crystal & space group & system & functional & remark & result & experimental value \\
\hline
HfO$_6$Pb$_2$Zr & P4mm, tetragonal & - & RPBE & - & conduction-band effective mass 0.35 m_e & - \\
1T-hafnium(IV) selenide & - & -0.5% (0001) biaxial strain & DFT (LDA) & - & energy relative to the unstrained structure 0.809 meV per atom; average in-plane normal stress (+ tensile, − compressive) -0.715 GPa & - \\
AlCu$_2$InSe$_4$ & I$\bar{4}$, tetragonal & under uniaxial strain of +1.5% in the [100] direction & DFT-PBEsol & - & calculated bandgap 0.25 eV & - \\
L12 Ir$_3$Ta & - & +1.5% (001) biaxial strain & DFT-r2SCAN & - & mass density 20.76 g/cm3; average nearest-neighbor distance ⟨d$_{NN}$⟩ 2.765 Å; minimum distance from Ir to its nearest neighbors 2.765 Å; distance from Ir to its farthest first-shell neighbor 2.803 Å; strain along the (001) plane normal -1.236 % & unstrained Ir3Ta (Pm-3m): density = 20.6 g/cm³ (approximate) \\
diniobium pentoxide & P2/m, monoclinic & - & DFT-PBEsol & - & mass density 4.599 g/cm3; average nearest-neighbor distance ⟨d$_{NN}$⟩ 1.919 Å; a-axis lattice constant 3.830 Å; lattice constant b 3.847 Å; c-axis lattice parameter 6.751 Å; cell angle beta (conventional cell) 105.2 ° & density = 4.55 g/cm³ (H-Nb2O5), a = 21.08, b = 3.83, c = 19.33 Å (298 K, powder X-ray diffraction, on the paper's own axes) \\
La2ScAlO6 & C2/m & - & DFT (LDA) & - & directionally averaged hole effective mass (harmonic mean) 1.389 m_e & - \\
Al$_2$BiLaO$_6$ & I$\bar{4}$2m, tetragonal & - & SCAN & doubtful & directionally averaged hole effective mass (harmonic mean) 1.278 m_e & - \\
MgO$_5$Sn$_2$ & Cmcm, orthorhombic & under uniaxial strain of +2% in the [010] direction & DFT-PBEsol & - & energy relative to the unstrained structure 3.193 meV per atom; uniaxial tensile stress (negative in compression) 4.046 GPa & - \\
VSeO4 & P21/c & - & PBE+U & - & average volume per atom 13.3 Å³/atom & - \\
L12 Pt$_3$Sn & Pm$\bar{3}$m, cubic & - & PW91 & - & electronic DOS in a window of about ±0.2 eV centered on the Fermi energy 0.295 states/eV per atom; mean Fermi speed 3.003 10⁵ m/s & - \\
ZrSi5N8 & Pm & -2.4% biaxial strain in the (100) plane & DFT-PBE & - & distance from N to its farthest first-shell neighbor 1.837 Å; strain along the (100) plane normal 1.960 % & - \\
tungsten(VI) sulfide & P4/nmm, tetragonal & - & PET-OMAD-S (machine-learned potential) & doubtful: it relaxed to a cell whose proportions differ from the given one's by over 8% & average volume per atom 28.4 Å³/atom & - \\
CGeSn$_2$ & P6$_3$mc, hexagonal & +2% (0001) biaxial strain & DFT (LDA) & - & calculated bandgap 0.00 eV & - \\
LaInNi2O6 & R3 & - & DFT-PBEsol & - & formation energy per atom -1.71 eV/atom & - \\
kesterite Cu$_2$MgS$_4$Sn & - & - & CHGNet 0.3.0 (machine-learned potential) & - & average volume per atom 21.0 Å³/atom & - \\
Cs3ZnCl5 & I4/mcm & -3% uniaxial strain along [110] & DFT-PBEsol & - & average volume per atom 32.7 Å³/atom & unstrained Cs3ZnCl5 (I4/mcm): volume = 34.39 Å³/atom (292 K, diffraction) \\
InSe$_4$V & P3m1, trigonal & spin polarization neglected & PBE+D3(BJ) & - & a-axis lattice constant 3.528 Å; c-axis lattice parameter 23.49 Å; mass density 6.315 g/cm3; average nearest-neighbor distance ⟨d$_{NN}$⟩ 2.621 Å & - \\
diarsenic triselenide & C2/m, monoclinic & +3% (100) biaxial strain & PBE+D3(BJ) & - & energy relative to the unstrained structure 12.01 meV per atom; average in-plane normal stress (+ tensile, − compressive) 2.701 GPa & - \\
CuGaO$_6$Sn$_2$ & R3, rhombohedral & - & DFT-r2SCAN & doubtful: it includes the strain energy of another functional's geometry & formation energy per atom -1.62 eV/atom & - \\
ReSTe & P$\bar{3}$m1, trigonal & - & DFT-r2SCAN & - & electronic DOS in a window of about ±0.2 eV centered on the Fermi energy 0.666 states/eV per atom & - \\
AgO$_6$ScSn$_2$ & I$\bar{4}$2m, tetragonal & - & PET-OMat-S (machine-learned potential) & - & lowest Γ-point phonon frequency excluding acoustic modes (imaginary reported as negative) -261.5 cm⁻¹ & - \\
ordered Ga$_{0.75}$Al$_{0.25}$Sb & Cm, monoclinic & - & DFT-PBEsol & - & a-axis lattice constant 14.37 Å; lattice constant b 4.335 Å; c-axis lattice parameter 7.501 Å; mass density 5.221 g/cm3; average nearest-neighbor distance ⟨d$_{NN}$⟩ 2.649 Å; cell angle beta (conventional cell) 100.1 ° & - \\
B$_2$LiNaO$_4$ & I$\bar{4}$, tetragonal & -3.6% [110] uniaxial strain, lateral dimensions fixed & DFT-PBE & - & conduction-band effective mass 0.66 m_e & - \\
RbSrLaTeO6 & F-43m & +1.6% biaxial strain in the (111) plane & DFT-PBE & doubtful: the cells may differ in a second way, such as a distortion that only some of them made, so their differences needn't come from the stated change & calculated bandgap 2.93 eV & - \\
F$_9$K$_3$Mn$_2$Zn & P4/mmm, tetragonal & - & PBE+U & - & formation energy per atom -2.96 eV/atom & - \\
Mg2SSe & R3m & - & PBE0@PBE & - & calculated direct gap E$_g$,dir 4.371 eV & - \\
BrCl$_2$PY$_2$ & Pmmm, orthorhombic & - & PET-MAD-S 1.6 (machine-learned potential) & - & average volume per atom 28.0 Å³/atom & - \\
CoFeNi & P3m1, trigonal & with the lattice vectors of FeCoPd & DFT-r2SCAN & - & net magnetic moment μ 1.85 μ_B/atom & unstrained Fe0.333Co0.333Ni0.333 (alloy, Fm-3m): saturation moment per atom = 1.702 μB (5 K, SQUID magnetometry) \\
IrO$_8$Ru$_2$V & Imm2, orthorhombic & under 10 GPa & DFT-r2SCAN & - & average volume per atom 10.0 Å³/atom & - \\
FeNiPtTa & P4mm, tetragonal & - & PET-OMat-S (machine-learned potential) & - & formation energy per atom -0.23 eV/atom & - \\
1T-stannic selenide & - & - & GW (G₀W₀@PBE) & - & calculated bandgap 0.73 eV & band gap = 1.0 eV \\
AgAlOSe & Pmm2, orthorhombic & - & PBE+D3(BJ) & - & a-axis lattice constant 2.920 Å; lattice constant b 5.167 Å; c-axis lattice parameter 6.310 Å; mass density 4.008 g/cm3; average nearest-neighbor distance ⟨d$_{NN}$⟩ 2.167 Å & - \\